Simulation summary

Within DFT (r2SCAN), CaMn₃SiGe₃O₁₂ (R3̄) (using the CaCu₃SiGe₃O₁₂ cell parameters) is found to have a largest atomic spin magnetic moment of 4.316 μ_B.
Ti2Fe2Rh2SiAl (P-4m2) (on the lattice of Ti2Fe2Rh2GaAl) was studied in AM05, where its mean density of states in a window of roughly ±0.2 eV centred on E_F equals 0.617 states/eV per atom, its DOS spin polarization near E_F equals 48.96 % and its largest atomic spin magnetic moment equals 0.471 μ_B.
CdHg5S5Se (P3m1) was studied in PET-OMAD-S (machine-learned potential), where its elastic stiffness constant C44 equals 11.33 GPa, its Hill-averaged Poisson ratio equals 0.387, its polycrystalline longitudinal sound velocity equals 3.213 km/s, its polycrystalline transverse sound velocity equals 1.380 km/s and its Debye temperature from elastic constants equals 157.1 K.
orthorhombic URe₂ (+3% isotropic strain within the (001) plane) was studied in DFT (r2SCAN), where its a equals 6.016 Å, its lattice parameter b equals 9.166 Å, its unit cell dimension c equals 7.975 Å, its calculated density equals 18.44 g/cm³, its average nearest-neighbor distance ⟨d_NN⟩ equals 2.606 Å and its shortest U–X distance (X in the first shell) equals 2.634 Å. In experiments on URe2 (Cmcm), a = 5.6, b = 9.18, c = 8.46 Å (diffraction, on the paper's own axes).
Within DFT (PBEsol), KAlTe₂ (P4₂/m) is found to have an electron effective mass of 0.70 m₀.
Within hybrid DFT (HSE06), Nb3MoRu2 (P4/mmm) (-2% biaxial strain in the (001) plane) is found to have a calculated band gap of 0.00 eV.
Within PET-OMat-S (machine-learned potential), TiTa₄Re₅ (P4/mmm) is found to have a G_VRH of 129.4 GPa, a modulus of elasticity (Hill average) of 333.6 GPa, an elastic stiffness constant C11 of 457.9 GPa, an elastic stiffness constant C12 of 167.6 GPa, an elastic stiffness constant C13 of 165.9 GPa and an elastic stiffness constant C33 of 458.9 GPa.
mercury telluride (P6₃/mmc) was studied in optB86b-vdW, where its mean density of states in a window of roughly ±0.2 eV centred on E_F equals 0.585 states/eV per atom.